Calculated properties

- Nb4Ta3Mo2 [P-3m1]: DFT (PBEsol) heat of formation -0.05 eV atom⁻¹
- MgGa2Te4 [Ama2, #40]: HSE06 hybrid DFT computed minimum direct energy gap 0.980 eV
- TaMo6Cr [Cmmm, #65]: DFT (PBEsol) (remark: without LO-TO splitting) highest phonon wavenumber at q = 0 (without LO–TO splitting) 267 cm⁻¹
- Ta2Ni3PdAu2 [I212121, #24]: DFT-LDA density of states N(E) averaged over approximately E_F ± 0.4 eV 0.679 states/eV per atom
- HfSnO4 [Pmn21, #31], +3% [001] uniaxial strain: r2SCAN meta-GGA E_strain 4.567 meV/atom, uniaxial tensile stress (negative in compression) 4.188 GPa
- In3GaSe3S [Cm], +1% biaxial strain in the (100) plane: rev-vdW-DF2 (remark: doubtful: the gap is so narrow that the bands may be inverted) m_h* (harmonic average over directions) 0.129 m_e
- PtAgCuAl [Pmmm], +0.8% biaxial strain in the (001) plane: DFT-LDA atomic volume 13.9 Å^3/atom
- CoPt [P-3m1, #164], (0001) in-plane biaxial strain of +1%: MS0 total magnetic moment per atom 1.14 μB per atom [measured: unstrained CoPt (P4/mmm): saturation moment per atom 1.2 μB (magnetization)]
- Zr5TaSiC3 [P3m1, #156]: r2SCAN meta-GGA density of states N(E) averaged over approximately E_F ± 0.2 eV 0.518 states/eV per atom
- GePt2S4Se2 [P3m1, #156]: r2SCAN+rVV10 theoretical density 6.815 g/cm3, mean nearest-neighbor separation 2.437 angstrom, cell parameter a 3.565 angstrom, lattice constant c 16.58 angstrom, average distance from the Ge site to its 6 nearest neighbors 2.503 angstrom
- La4Au3Ge [Pmm2, #25]: HSE06 hybrid DFT atomic volume 28.0 Å^3/atom
- SrPd2AsP3 [Imm2, #44], (010) in-plane biaxial strain of +0.8%: HSE12s atomic volume 20.4 Å^3/atom
- Sr2CrNbO6 [Fm-3m], spins ferromagnetic: LDA+U maximum atom-resolved spin moment 2.749 Bohr magnetons
- CuAu5Ga2Bi2 [P3m1, #156]: PET-OMat-S (machine-learned potential) atomic volume 22.9 Å^3/atom
- ScBiS3 [R3c, #161], (0001) in-plane biaxial strain of -2%: HSE06 hybrid DFT m_e* 0.61 m_e
- SbTe [Fm-3m, #225], lattice parameters set to AsTe values: SCAN density of states N(E) averaged over approximately E_F ± 0.2 eV 0.457 states/eV per atom, mean carrier speed at the Fermi energy 16.82 10⁵ m/s
- Ni2GeSi [P21/m, #11], (001) in-plane biaxial strain of -2%: r2SCAN meta-GGA cell parameter a 5.128 angstrom, unit-cell edge length b 3.299 angstrom, lattice constant c 5.843 angstrom, theoretical density 7.328 g/cm3, mean nearest-neighbor separation 2.280 angstrom, shortest Si–neighbor distance in the first coordination shell 2.250 angstrom
- Pd2GaPb3 [Fmm2]: PET-OMAD-S (machine-learned potential) heat of formation -0.21 eV atom⁻¹
- zinc diarsenide (ZnAs2) [Pna21, #33]: r2SCAN meta-GGA heat of formation -0.22 eV atom⁻¹ [measured: ZnAs2 (P21/c): formation enthalpy -10 kcal/mol (298 K)]
- Lu3CAs [Cmcm]: r2SCAN+SOC heat of formation -0.97 eV atom⁻¹
- LiRuO3 [R-3c]: DFT (PBEsol) heat of formation -1.37 eV atom⁻¹
- MnRh [Pm-3m]: HSE06 hybrid DFT computed VBM–CBM gap 0.00 eV
- SnTeSe [Pmn21, #31]: SCAN+rVV10 atomic volume 31.0 Å^3/atom
- Cu2CdSnSeTe3 [Cm, #8], -1% [100] uniaxial strain: r2SCAN meta-GGA cell parameter a 8.613 angstrom, unit-cell edge length b 8.713 angstrom, lattice constant c 7.453 angstrom, theoretical density 5.937 g/cm3, mean nearest-neighbor separation 2.543 angstrom, shortest Te–neighbor distance in the first coordination shell 2.570 angstrom
- dicalcium aluminate (Ca2Al2O5) [Ima2, #46]: r2SCAN meta-GGA (remark: doubtful) m_h* (harmonic average over directions) 1.296 m_e
- Na2Li2TiS2O2 [C2/m], at 8 GPa: PET-OMat-S (machine-learned potential) atomic volume 12.6 Å^3/atom
- NbP6O12 [R-3]: r2SCAN meta-GGA computed VBM–CBM gap 0.00 eV
- Co4Pt5Cu [P4/mmm, #123], (001) in-plane biaxial strain of +3%: HSE06 hybrid DFT computed VBM–CBM gap 0.00 eV
- La4Pd3Rh [Cm, #8], Cc atomic arrangement: r2SCAN meta-GGA atomic volume 25.1 Å^3/atom
- C4H5BrN2O [P-1, #2], (001) in-plane biaxial strain of -1%: PET-MAD-S 1.6+D3(BJ) (machine-learned potential) atomic volume 10.7 Å^3/atom [measured: unstrained C4H5BrN2O (P-1): volume 11.53 Å³/atom (293 K, diffraction)]
- Au8Ag3 [C2/m, #12], (001) in-plane biaxial strain of +1.5%: PET-MAD-S 1.6 (machine-learned potential) E_strain 2.497 meV/atom, avg. in-plane stress (+ = tension) 1.394 GPa
- Sc4Co2NiZn [R-3m], +1.5% uniaxial strain along [1-100]: MACE-MPA-0 (machine-learned potential) E_strain 1.282 meV/atom, uniaxial tensile stress (negative in compression) 1.676 GPa